First-principles data

- rhombohedral TlBiS2 (thallium bismuth disulfide) [R-3m, rhombohedral], structure relaxed with r2SCAN+rVV10: PBE0 theoretical least direct gap 1.40 eV; vs lab value: band gap = 0.4 eV
- hexagonal Os2Sc [P63/mmc, hexagonal]: BLYP magnetic moment 0.00 μB per atom
- hexagonal TiBaSi3O9 [P-6c2, hexagonal]: vdW-DF-cx elastic constant C33 212 GPa, elastic constant C44 54.5 GPa, elastic constant C66 59.3 GPa
- CeIn3 [Pm-3m]: rVV10 (remark: in its own antiferromagnetic order) magnetic moment 0.00 μB per atom
- orthorhombic YTe3 (yttrium tritelluride) [Cmcm, orthorhombic]: DFT-PBEsol formation energy -0.96 eV per atom
- ilmenite iron titanium trioxide: BEEF-vdW, under hydrostatic pressure bulk modulus 154 GPa; vs lab value: bulk modulus = 177 GPa (ilmenite, single crystal, isothermal, K' assumed 4, diamond anvil cell XRD)
- LaPt [Cmcm]: revPBE+D3 lattice constant a 3.906 Å, lattice constant b 10.965 Å, lattice constant c 4.515 Å; vs lab value: a = 3.974, b = 11.037, c = 4.558 Å (on the paper's own axes)
- Tl2CdSnSe4 [I-42m]: r²SCANh lattice constant a 8.155 Å, lattice constant c 6.930 Å; vs lab value: a = 8.048, c = 6.857 Å (X-ray diffraction)
- B20 FeGe [P213]: DFT-PBE formation energy -0.09 eV per atom
- Cs3Bi2I6Cl3 [P-3m1]: PBE+D3 lattice constant a 8.256 Å, lattice constant c 9.989 Å; vs lab value: a = 8.244, c = 10.034 Å (trigonal layered <111> halide perovskite, 300 K, synchrotron powder XRD refinement)
- rock-salt SrSe [Fm-3m]: revPBE+D3 lattice constant a 6.200 Å; vs lab value: a = 6.232 Å
- weissbergite (thallium antimony disulfide): DFT-HSE06 volume 28.8 Å³ per atom; vs lab value: volume = 26.66 Å³/atom (diffraction)
- CsCl-type zirconium cobalt: DFT-PBE formation energy -0.31 eV per atom; vs lab value: formation enthalpy = -71.6 kJ/mol, or -0.371 eV/atom (298 K, direct synthesis calorimetry)
- rhombohedral LiNO3 (lithium nitrate) [R-3c, rhombohedral]: optB86b-vdW formation energy -1.11 eV per atom; vs lab value: formation enthalpy = -112 kcal/mol, or -0.971 eV/atom (298 K)
- hcp elemental cadmium: DFT-PBE lattice constant a 3.032 Å, lattice constant c 5.731 Å; vs lab value: a = 2.979, c = 5.619 Å (hexagonal)
- Y3Al5O12 garnet: RPBE bulk modulus 157 GPa; vs lab value: bulk modulus = 186 GPa (garnet)
- NdVO4 [I41/amd]: HSE06+D3 volume 14.2 Å³ per atom; vs lab value: volume = 14.39 Å³/atom (diffraction)
- rocksalt cobaltous oxide [Fm-3m, cubic]: vdW-DF2 formation energy -0.92 eV per atom; vs lab value: formation enthalpy = -238.9 kJ/mol (cubic, 298 K)
- Pd [Fm-3m]: r²SCAN0 volume 14.8 Å³ per atom; vs lab value: volume = 14.71 Å³/atom (diffraction)
- tetragonal TmNi2B2C (thulium nickel borocarbide) [I4/mmm, tetragonal]: vdW-DF2 formation energy -0.47 eV per atom
- dimanganese silicate olivine: PBE+D3 (remark: D3 may have made this false) formation energy -2.03 eV per atom; vs lab value: formation enthalpy = -413.5 kcal/mol (tephroite, 298 K)
- tetragonal Au2Zr [I4/mmm, tetragonal]: DFT-HSE06 spin moment of Zr 0.17 μB
- α-manganese monoarsenide [P63/mmc, hexagonal]: rev-vdW-DF2 volume 15.5 Å³ per atom; vs lab value: MnAs (Pnma): volume = 16.73 Å³/atom (diffraction)
- Na2Ti3O7 [P21/m]: DFT-r2SCAN cohesive energy 6.02 eV per atom
- beta-iron monoboride: rev-vdW-DF2 volume 7.9 Å³ per atom; vs lab value: volume = 8.23 Å³/atom (300 K, diffraction)
- Fe2BP3O12 [P63/m]: HSE06+D3 (remark: in its own antiferromagnetic order) magnetic moment 0.00 μB per atom
- TiCl4 [P21/c]: r²SCAN-L theoretical band gap 3.44 eV
- rhombohedral KBO2 (potassium metaborate) [R-3c, rhombohedral]: DFT-HSE06 formation energy -2.37 eV per atom; vs lab value: formation enthalpy = -981.6 kJ/mol, or -2.543 eV/atom (298.15 K)
- sulvanite copper niobium sulfide [P-43m, cubic]: LAK formation energy -0.78 eV per atom
- zincblende aluminium nitride: revTPSS formation energy -1.42 eV per atom; vs lab value: AlN (hexagonal, P63mc): formation enthalpy = -1.65 eV/atom (298.15 K)
- AlB2-type thorium disilicide: HSEsol lattice constant a 4.082 Å, lattice constant c 4.133 Å; vs lab value: a = 4.136, c = 4.126 Å (hexagonal)
- half-Heusler CoZrSb [F-43m, cubic]: PBE+D3 isotropic shear modulus 85.8 GPa, isotropic Young's modulus 216 GPa, isotropic Poisson's ratio 0.257, elastic constant C11 292 GPa, elastic constant C12 75.6 GPa, elastic constant C13 75.6 GPa; vs lab value: Young's modulus = 207 GPa (sound velocities)